Computed values

Task: estimate the hybrid DFT (HSE06) result for Pb5Hg2Se2Te5 [#160].
Answer: calculated smallest direct gap 0.639 eV

Q: What does RS-DDH give for SiCl4 (silicon(IV) chloride) [#217]?
A: The calculated smallest direct gap is 10.38 eV.

Task: estimate the GW (G0W0@r2SCAN) result for Ba2MgSeO6 [Fm-3m].
Answer: calculated smallest direct gap 3.081 eV and median energy of the optical transitions 11.84 eV

As measured, unstrained AgAlTe2 (chalcopyrite, I-42d) has a band gap of 2.27 eV (300 K).
Task: estimate the HSEsol result for AgAlTe2 [I-42d] (+1.5% biaxial strain in the (100) plane).
Answer: calculated smallest direct gap 1.929 eV

Task: estimate the HSE06+D3(BJ) result for NaNCO [R-3].
Answer: calculated smallest direct gap 6.449 eV

Task: estimate the DD-PBE0 result for TlRbSn2O3 [#166].
Answer: calculated smallest direct gap 2.180 eV and median energy of the optical transitions 5.009 eV

Q: What does vdW-DF-cx give for K2NiF4-type dicalcium germanate [#139]?
A: The calculated smallest direct gap is 3.236 eV.

Q: What does Hartree-Fock give for In3Al3P2As4 [#156] (-0.75% biaxial strain in the (0001) plane)?
A: The calculated smallest direct gap is 7.197 eV.

Q: What does DD-r2SCANH give for C22H16N2 [#14]?
A: The calculated smallest direct gap is 4.022 eV.

Experimentally, Ar (Fm-3m) at ambient pressure has a band gap of 14.2 eV (exciton series limit in absorption and reflection).
Q: What does HSE06+D3 give for fcc argon (at 6 GPa)?
A: The calculated smallest direct gap is 11.08 eV and the hole mass (harmonic mean over directions) is 1.449 m_e.

Q: What does evGW0@r2SCAN give for AgHgSI [#51] (+0.8% biaxial strain in the (001) plane)?
A: The calculated smallest direct gap is 2.587 eV.

Q: What does DFT-PBEsol give for Pb3Zn4Se7 [#8]?
A: The calculated smallest direct gap is 1.005 eV.